Simulation summary

We ran DFT (r2SCAN) on ordered Ga₀.₅Al₀.₅As [P3m1] (-0.8% biaxial strain in the (0001) plane) and found that its calculated maximum bandgap in the neighbourhood of the Fermi energy is 1.293 eV and its calculated occupied-unoccupied gap is 1.293 eV.
In the lab, Mg0.25Zn0.75O (alloy, P63mc) shows a band gap of 3.83 eV (film, optical absorption). When a neutral Mg vacancy (V_Mg) in ordered Mg₀.₂₅Zn₀.₇₅O [P3m1] (32-atom supercell at -2% (0001) epitaxial strain) is calculated with DFT (PBEsol) (remark: doubtful: the moment doesn't fit the electron count, so bands are partly filled on this k-mesh), the calculated maximum bandgap in the neighbourhood of the Fermi energy is 1.198 eV and the calculated occupied-unoccupied gap is 0.000 eV.
When a Bi atom occupying a Te lattice site (Bi_Te) (next to 3 W) in ordered W₀.₅Mo₀.₅SeTe [P3m1] (1 out of 8) is calculated with optB88-vdW, the calculated maximum bandgap in the neighbourhood of the Fermi energy is 0.305 eV and the calculated occupied-unoccupied gap is 0.000 eV.
When SnGeO4 [Pmn21] is calculated with hybrid DFT (HSE06), the calculated maximum bandgap in the neighbourhood of the Fermi energy is 2.504 eV and the calculated occupied-unoccupied gap is 2.504 eV.
Experimentally, Hf3N4 (cubic Th3P4 type, I-43d) has a band gap of 1.8 eV (nearly direct; spectroscopy combined with theory, soft X-ray spectroscopy). We ran rSCAN on Hf₃N₄ (hafnium(IV) nitride) [I-43d] and found that its calculated maximum bandgap in the neighbourhood of the Fermi energy is 2.215 eV and its calculated occupied-unoccupied gap is 2.215 eV.
When In3Al5GaN9 [P31m] (middle pair) is calculated with HSE06@PBE, the calculated maximum bandgap in the neighbourhood of the Fermi energy is 1.601 eV and the calculated occupied-unoccupied gap is 1.601 eV.
We ran HSE03 on a Cu atom occupying a Zn lattice site (Cu_Zn) in ordered Hg₀.₅Zn₀.₅S₀.₅Se₀.₅ [P3m1] (1 out of 9) and found that its calculated maximum bandgap in the neighbourhood of the Fermi energy is 0.618 eV, its net magnetic moment of the simulation cell (spin only) is 1 μ_B and its highest spin magnetic moment among all atomic sites is 0.261 μ_B.
We ran mBJ on a neutral Al-on-Sc antisite (site 1 of 2) in Sc3Al2N5 [C2/m] (30-atom cell) and found that its calculated maximum bandgap in the neighbourhood of the Fermi energy is 1.814 eV and its calculated occupied-unoccupied gap is 1.814 eV.
Experimentally, undoped In0.5Ga0.5P (alloy, F-43m) has a band gap of 1.9 eV (295 K). When a Zn atom occupying a Ga lattice site (Zn_Ga) in ordered In₀.₅Ga₀.₅P [Pmn2₁] (1 out of 8) is calculated with DFT (PBEsol), the calculated maximum bandgap in the neighbourhood of the Fermi energy is 1.022 eV and the calculated occupied-unoccupied gap is 0.000 eV.
When ordered AlSe₀.₅S₀.₅ [R3m] is calculated with PBE+D3, the calculated maximum bandgap in the neighbourhood of the Fermi energy is 1.229 eV and the calculated occupied-unoccupied gap is 1.229 eV.
As measured, undoped Cu2O (Pn-3m) has a band gap of 2.1 eV (direct). When a neutral O vacancy (V_O) in cuprite cuprous oxide (24 atoms/cell) is calculated with PBE0, the calculated maximum bandgap in the neighbourhood of the Fermi energy is 2.929 eV and the calculated occupied-unoccupied gap is 2.929 eV.
We ran HSE06@PBE on a neutral O vacancy (V_O) (site 1 of 6) in ordered Hf₀.₂₅Zr₀.₇₅O₂ [Amm2] (24 atoms/cell) and found that its calculated maximum bandgap in the neighbourhood of the Fermi energy is 3.696 eV and its calculated occupied-unoccupied gap is 2.079 eV.
When ordered W₀.₅Mo₀.₅S₁.₇₅Se₀.₂₅ [Cm] is calculated with HSEsol, the calculated maximum bandgap in the neighbourhood of the Fermi energy is 1.274 eV and the calculated occupied-unoccupied gap is 1.274 eV.
When 1T-MnLi₂O₂ is calculated with LAK, the calculated maximum bandgap in the neighbourhood of the Fermi energy is 2.519 eV and the calculated occupied-unoccupied gap is 2.519 eV.
We ran HSE06@PBE on a neutral Zr-on-Ge antisite defect (Zr_Ge) (site 2 of 2) in ordered Hf₀.₅Zr₀.₅GeO₄ [I-4] (24 atoms/cell) and found that its calculated maximum bandgap in the neighbourhood of the Fermi energy is 5.990 eV and its calculated occupied-unoccupied gap is 5.990 eV.
We ran RPBE on a Bi atom occupying a Sn lattice site (Bi_Sn) in SnGe₂O₆ [C2] (1 out of 4) and found that its calculated maximum bandgap in the neighbourhood of the Fermi energy is 1.585 eV and its calculated occupied-unoccupied gap is 0.392 eV.
When ordered Al₀.₅Ga₁.₅BP₃ [Pm] is calculated with DFT (PBE), the calculated maximum bandgap in the neighbourhood of the Fermi energy is 0.840 eV and the calculated occupied-unoccupied gap is 0.840 eV.
We ran DFT (LDA) on TiSiC2 [P3m1] (under +2% of biaxial strain in the (0001) plane (on the ordered crystal's own axes)) and found that its calculated maximum bandgap in the neighbourhood of the Fermi energy is 1.147 eV and its calculated occupied-unoccupied gap is 1.147 eV.
When ordered Mg₀.₅Cd₀.₂₅Zn₀.₂₅S [R3m] is calculated with WC, the calculated maximum bandgap in the neighbourhood of the Fermi energy is 1.972 eV and the calculated occupied-unoccupied gap is 1.972 eV.
We ran hybrid DFT (HSE06) on an ultrathin sheet of PtSe₂ (platinum diselenide) and found that its calculated maximum bandgap in the neighbourhood of the Fermi energy is 1.960 eV and its calculated occupied-unoccupied gap is 1.960 eV.
Experimentally, Al7As4Sb3 (alloy, F-43m) has a band gap of 1.64 eV (film, photocurrent spectrum). When a neutral As-on-Sb antisite defect (As_Sb) (site 3 of 3) in Al₇As₄Sb₃ [R3m] (42 atoms/cell) is calculated with DFT (PBEsol), the calculated maximum bandgap in the neighbourhood of the Fermi energy is 0.543 eV and the calculated occupied-unoccupied gap is 0.543 eV.
When a neutral Nb vacancy (V_Nb) (next to 2 C and 2 O) in Nb₂CO₂Se [P2₁] (24 atoms/cell) is calculated with DFT (PBE), the calculated maximum bandgap in the neighbourhood of the Fermi energy is 0.408 eV and the calculated occupied-unoccupied gap is 0.000 eV.
Experiment gives undoped NaNO2 (Imm2) an optical gap of 3.22 eV (77 K, optical absorption onset). When a C atom occupying a N lattice site (C_N) in ferroelectric sodium nitrite (25% C-doped) is calculated with HSE06@PBE, the calculated maximum bandgap in the neighbourhood of the Fermi energy is 2.593 eV, the calculated occupied-unoccupied gap is 2.593 eV, the net magnetic moment of the simulation cell (spin only) is 1 μ_B and the highest spin magnetic moment among all atomic sites is 0.181 μ_B.
We ran hybrid DFT (HSE06) on ordered PbS₀.₂₅Se₀.₂₅Te₀.₅ [P-1] and found that its calculated maximum bandgap in the neighbourhood of the Fermi energy is 1.192 eV and its calculated occupied-unoccupied gap is 1.192 eV.